Task: estimate the HSE06+D3 result for C4H4Br2 in P-1 (on the lattice of C4H4I2).
Answer: calculated smallest direct gap 4.203 eV

Task: estimate the DFT (PBEsol) result for tetragonal Al2 Ni1 Pt1 in No. 123.
Answer: heat of formation -0.81 eV atom⁻¹

Q: What does WC give for rhombohedral Sn1 U1 in No. 166 (uniaxial strain ∥ [0001]: +1.6%)?
A: The density of states N(E) averaged over approximately EF ± 0.2 eV is 2.183 states/eV per atom, the mean Fermi velocity ⟨vF⟩ is 2.401 10⁵ m/s, the spin polarization ratio near the Fermi energy is 53.91 % and the maximum site-projected spin moment is 1.740 Bohr magnetons.

Task: estimate the DFT (r2SCAN) result for orthorhombic Ni1 Si1 V1 in No. 62 (+1.5% shear deformation between [001] and [100]).
Answer: density of states N(E) averaged over approximately EF ± 0.4 eV 0.723 states/eV per atom, strain energy per atom 0.869 meV/atom and shear stress τ 1.570 GPa

Q: What does DFT (LDA) give for CuAl2-type dimolybdenum boride ((001)-plane biaxial strain: +1%)?
A: The calculated bandgap energy is 0.00 eV.
Measurements on unstrained Mo2B (I4/mcm) find a band gap of 0 eV (a metal, no gap).

Task: estimate the DFT (PBEsol) result for monoclinic Hf1 S8 Ti3 in No. 12.
Answer: mean atomic volume 18.9 Å³/atom

Task: estimate the PET-OMat-S (machine-learned potential) result for tetragonal Ni3 Pd1 V2 in No. 123.
Answer: heat of formation -0.14 eV atom⁻¹

Task: estimate the DFT (r2SCAN) result for Mg2PdO3 in Immm (+6.75% shear strain between [100] and [010]).
Answer: density of states N(E) averaged over approximately EF ± 0.2 eV 0.579 states/eV per atom, strain energy per atom 12.46 meV/atom and shear stress τ 5.886 GPa

Q: What does PET-MAD-S 1.6 (machine-learned potential) give for tetragonal Ag1 La1 Mg1 Sn2 in No. 119?
A: The Voigt–Reuss–Hill shear modulus is 25.30 GPa, the Young's modulus E in the Hill approximation is 66.92 GPa, the elastic stiffness constant C11 is 99.05 GPa, the elastic stiffness constant C12 is 41.63 GPa, the elastic stiffness constant C13 is 45.53 GPa and the elastic stiffness constant C33 is 101.9 GPa.

Task: estimate the rVV10 result for monoclinic C3H9IPb in No. 11 (remark: without LO-TO splitting).
Answer: highest optical phonon frequency at Γ 3110 cm-1

Task: estimate the DFT (PBEsol) result for rhombohedral Ga1 In4 P5 in No. 166.
Answer: mean atomic volume 19.5 Å³/atom

Q: What does hybrid DFT (HSE06) give for cubic Cu7 Fe1 in No. 225 (remark: not the ground state)?
A: The density of states N(E) averaged over approximately EF ± 0.2 eV is 0.649 states/eV per atom, the spin polarization ratio near the Fermi energy is -61.03 % and the maximum site-projected spin moment is 3.412 Bohr magnetons.

Task: estimate the DFT (PBEsol) result for monoclinic Ge4 Se1 Te3 in No. 8.
Answer: harmonic average of the effective mass of holes over crystal directions 0.130 m_0, Voigt–Reuss–Hill shear modulus 33.46 GPa, Young's modulus E in the Hill approximation 80.52 GPa, isotropic Poisson ratio (VRH) 0.203 and longitudinal sound speed in the polycrystalline material 3.790 km s⁻¹

Q: What does hybrid DFT (HSE06) give for orthorhombic Bi1 O1 Sb1 Se2 in No. 36 (remark: doubtful: it includes the strain energy of another functional's geometry)?
A: The heat of formation is -0.53 eV atom⁻¹.

Q: What does hybrid DFT (HSE06) give for orthorhombic Bi1 Cu2 F4 S2 Sb1 in No. 38?
A: The calculated smallest direct gap is 3.156 eV and the median optical transition energy is 6.743 eV.

Task: estimate the DFT (PBEsol) result for cubic N1 Zn4 in No. 221.
Answer: heat of formation 0.36 eV atom⁻¹

Q: What does DFT (PBEsol) give for rhombohedral K1 Li1 Nb2 S6 in No. 146 (remark: without LO-TO splitting)?
A: The highest optical phonon frequency at Γ is 408 cm-1.

Q: What does MVS give for orthorhombic Ir1 Mn1 Zr1 in No. 74?
A: The magnetic moment is 0.00 μ_B/atom.

Q: What does DFT (PBEsol) give for tetragonal Sc1 Si1 Sm1 in No. 139?
A: The heat of formation is -0.59 eV atom⁻¹.

Task: estimate the SevenNet-0 (machine-learned potential) result for monoclinic Cu2 H3 O10 S2 Tl1 in No. 12.
Answer: Voigt–Reuss–Hill shear modulus 16.50 GPa, Young's modulus E in the Hill approximation 40.72 GPa, isotropic Poisson ratio (VRH) 0.234, longitudinal sound speed in the polycrystalline material 3.289 km s⁻¹, transverse acoustic velocity vT in polycrystalline form 1.939 km s⁻¹ and Debye temperature from elastic wave velocities 281.5 K

Task: estimate the DFT (PBEsol) result for orthorhombic zirconium disulfide in No. 29.
Answer: mean atomic volume 19.4 Å³/atom

Task: estimate the DFT (LDA) result for tetragonal Al3 Fe2 Pt1 in No. 123 (uniaxial strain ∥ [100]: +2%).
Answer: density of states N(E) averaged over approximately EF ± 0.2 eV 0.740 states/eV per atom, spin polarization ratio near the Fermi energy -35.74 % and maximum site-projected spin moment 0.266 Bohr magnetons

Q: What does DFT (PBEsol) give for orthorhombic Hf1 Nb2 Pd15 Si3 in No. 65 (uniaxial strain ∥ [010]: -0.8%)?
A: The density of states N(E) averaged over approximately EF ± 0.4 eV is 0.611 states/eV per atom, the strain energy per atom is 0.708 meV/atom and the tension-positive uniaxial stress is -1.865 GPa.

Task: estimate the HISS result for Ca4SbBr5 in C2/m (+3% uniaxial strain along [010]) (remark: doubtful).
Answer: harmonic average of the effective mass of holes over crystal directions 0.634 m_0

Task: estimate the HSE06+D3 result for orthorhombic Br2 C1 Se4 in No. 33 (uniaxial ε_[010] = +1.5%, ε⊥ = 0).
Answer: average distance from each atom to its closest neighbor 2.114 angstrom, minimum first-shell coordination distance d_min of C 1.829 angstrom and longest C–neighbour distance in the first coordination sphere 1.849 angstrom

Task: estimate the rVV10 result for rhombohedral C3H12AlN in No. 160 (remark: doubtful).
Answer: harmonic average of the effective mass of holes over crystal directions 3.191 m_0

Task: estimate the PET-OMAD-S (machine-learned potential) result for tetragonal Ga4 Ge1 Pb4 S12 in No. 114 (+3.6% biaxial strain parallel to (001), zero out-of-plane strain) (remark: without LO-TO splitting).
Answer: highest optical phonon frequency at Γ 373 cm-1

Task: estimate the MS-PBEl result for Zr2TiCo3Cu6 in Cmcm.
Answer: density of states N(E) averaged over approximately EF ± 0.4 eV 0.376 states/eV per atom

Q: What does LAK give for orthorhombic Bi2 N2 O1 S1 Th4 in No. 21?
A: The heat of formation is -1.90 eV atom⁻¹.

Task: estimate the DFT (PBEsol) result for trigonal O1 Ti6 in No. 162 ((11-20)-plane biaxial strain: -1.2%).
Answer: density of states N(E) averaged over approximately EF ± 0.2 eV 0.746 states/eV per atom, strain energy per atom 3.259 meV/atom and mean biaxial stress (tension positive) -3.020 GPa

Q: What does DFT (PBEsol) give for orthorhombic Au1 Ga4 Pd1 Ti2 in No. 38?
A: The mean atomic volume is 15.8 Å³/atom.

Q: What does DFT (PBEsol) give for HfGa2-type TiAl2 ((001)-plane biaxial strain: +3%)?
A: The mean atomic volume is 16.2 Å³/atom.
When unstrained TiAl2 (Cmmm) is measured, the volume is 16.09 Å³/atom (diffraction).